Calculated properties

MgSeTeZn (space group No. 25) (+0.5% (001) biaxial strain) was studied in WC (remark: without LO-TO splitting), where its highest phonon wavenumber at q = 0 (without LO–TO splitting) equals 278 cm-1. C₃NbTa₂ (space group No. 164) was studied in MACE-MPA-0 (machine-learned potential) (remark: without LO-TO splitting), where its highest phonon wavenumber at q = 0 (without LO–TO splitting) equals 678 cm-1. Within SevenNet-l3i5 (machine-learned potential), ordered RuGe₀.₅Si₀.₅ (space group No. 225) (remark: without LO-TO splitting) is found to have a highest phonon wavenumber at q = 0 (without LO–TO splitting) of 243 cm-1. AgCu₂Ni (space group No. 99) was studied in EAM (force field) (remark: without LO-TO splitting), where its highest phonon wavenumber at q = 0 (without LO–TO splitting) equals 246 cm-1. Within GGA-PBE, a sheet of TaS2 (remark: without LO-TO splitting) is found to have a highest phonon wavenumber at q = 0 (without LO–TO splitting) of 365 cm-1. MnNbO₈Ta₂ (space group No. 44) was studied in PET-OMat-S (machine-learned potential) (remark: not the ground state; without LO-TO splitting), where its highest phonon wavenumber at q = 0 (without LO–TO splitting) equals 791 cm-1. Within GGA-PBEsol, AgCl₂K (space group No. 123) (remark: without LO-TO splitting) is found to have a highest phonon wavenumber at q = 0 (without LO–TO splitting) of 253 cm-1. Within GGA-PBE, KO3Br (space group R3m) (+2.4% uniaxial strain along [1-100], other dimensions held) (remark: without LO-TO splitting) is found to have a highest phonon wavenumber at q = 0 (without LO–TO splitting) of 758 cm-1. Within GGA-PBEsol, InAlSb2 (space group P3m1) (+1% uniaxial strain along [11-20]) (remark: without LO-TO splitting) is found to have a highest phonon wavenumber at q = 0 (without LO–TO splitting) of 304 cm-1. Within PET-MAD-S 1.6 (machine-learned potential), CdPbSSe (space group No. 156) (remark: without LO-TO splitting) is found to have a highest phonon wavenumber at q = 0 (without LO–TO splitting) of 267 cm-1. Within GGA-PBEsol, AlInPSb (space group No. 156) (remark: without LO-TO splitting) is found to have a highest phonon wavenumber at q = 0 (without LO–TO splitting) of 402 cm-1. NiAs-type MnSe (space group No. 194) (-2% (0001) biaxial strain) was studied in GGA-PBE (remark: without LO-TO splitting), where its highest phonon wavenumber at q = 0 (without LO–TO splitting) equals 194 cm-1. Within MACE-MPA-0 (machine-learned potential), In₂LaLuO₆ (space group No. 155) (keeping the LaBiIn₂O₆ lattice) (remark: without LO-TO splitting) is found to have a highest phonon wavenumber at q = 0 (without LO–TO splitting) of 570 cm-1. Al₂CoCu (space group No. 156) was studied in MACE-MPA-0 (machine-learned potential) (remark: without LO-TO splitting), where its highest phonon wavenumber at q = 0 (without LO–TO splitting) equals 334 cm-1. Within LDA, Mg₂O₃Zn (space group No. 164) (+2.4% (0001) biaxial strain) (remark: without LO-TO splitting) is found to have a highest phonon wavenumber at q = 0 (without LO–TO splitting) of 607 cm-1. Within GGA-PBEsol, PbFCl-type BrCaF (space group No. 129) (remark: without LO-TO splitting) is found to have a highest phonon wavenumber at q = 0 (without LO–TO splitting) of 346 cm-1. Within PET-OMAD-S+D3(BJ) (machine-learned potential), CdI2-type MgI2 (space group P-3m1) (+1.6% biaxial strain in the (0001) plane) (remark: without LO-TO splitting) is found to have a highest phonon wavenumber at q = 0 (without LO–TO splitting) of 258 cm-1. CoO₄Y₂ (space group No. 139) was studied in MACE-MPA-0 (machine-learned potential) (remark: without LO-TO splitting), where its highest phonon wavenumber at q = 0 (without LO–TO splitting) equals 686 cm-1. Within PET-OMat-S (machine-learned potential), Nb₃O₈W (space group No. 47) (remark: without LO-TO splitting) is found to have a highest phonon wavenumber at q = 0 (without LO–TO splitting) of 682 cm-1. ordered Hg₀.₅Zn₀.₅Te (space group No. 156) was studied in r²SCAN (remark: without LO-TO splitting), where its highest phonon wavenumber at q = 0 (without LO–TO splitting) equals 169 cm-1. ordered Mg₀.₅Zn₀.₅O (space group No. 156) (uniaxial ε_[0001] = -3%, ε⊥ = 0) was studied in GGA-PBEsol (remark: without LO-TO splitting), where its highest phonon wavenumber at q = 0 (without LO–TO splitting) equals 565 cm-1. B2 RuAl (space group Pm-3m) (+2% biaxial strain in the (111) plane) was studied in GGA-PBE (remark: without LO-TO splitting), where its highest phonon wavenumber at q = 0 (without LO–TO splitting) equals 322 cm-1. When unstrained BeO (bromellite, P63mc) is measured, the highest zone-centre phonon is 1097 cm⁻¹ (Raman). β-BeO (+1% (001) biaxial strain) was studied in GGA-PBEsol (remark: without LO-TO splitting), where its highest phonon wavenumber at q = 0 (without LO–TO splitting) equals 961 cm-1. Within GGA-PBEsol, NiAs-type NiTe (+1% (0001) biaxial strain) (remark: without LO-TO splitting) is found to have a highest phonon wavenumber at q = 0 (without LO–TO splitting) of 224 cm-1. YSc2GaN4 (space group I4/mmm) was studied in MACE-MPA-0 (machine-learned potential) (remark: without LO-TO splitting), where its highest phonon wavenumber at q = 0 (without LO–TO splitting) equals 505 cm-1. Within MACE-MPA-0+D3(BJ) (machine-learned potential), HfPtS₄ (space group No. 10) (remark: without LO-TO splitting) is found to have a highest phonon wavenumber at q = 0 (without LO–TO splitting) of 340 cm-1. As measured, Si0.5Ge0.5 (diamond-type random alloy, Fd-3m) has a highest zone-centre phonon of 490 cm⁻¹ (film, 300 K, Raman scattering). zinc-blende Si₀.₅Ge₀.₅ (-2.25% biaxial strain in (001), no Poisson relaxation) was studied in GGA-PBE (remark: without LO-TO splitting), where its highest phonon wavenumber at q = 0 (without LO–TO splitting) equals 418 cm-1. A nanosheet of NbSSe was studied in GGA-PBE (remark: without LO-TO splitting), where its highest phonon wavenumber at q = 0 (without LO–TO splitting) equals 359 cm-1. ordered Sn₀.₂₅Si₀.₇₅ (space group No. 156) (+3.6% uniaxial deformation along [11̄00]) was studied in LDA (remark: without LO-TO splitting), where its highest phonon wavenumber at q = 0 (without LO–TO splitting) equals 463 cm-1. Within CHGNet 0.3.0 (machine-learned potential), Ca2SbVO6 (space group P21/c) (remark: without LO-TO splitting) is found to have a highest phonon wavenumber at q = 0 (without LO–TO splitting) of 622 cm-1. Pd₂Si (space group No. 225) was studied in SevenNet-0 (machine-learned potential) (remark: without LO-TO splitting), where its highest phonon wavenumber at q = 0 (without LO–TO splitting) equals 270 cm-1. AlW (space group No. 187) (keeping the TiAl lattice) was studied in PET-OMat-S (machine-learned potential) (remark: without LO-TO splitting), where its highest phonon wavenumber at q = 0 (without LO–TO splitting) equals 330 cm-1.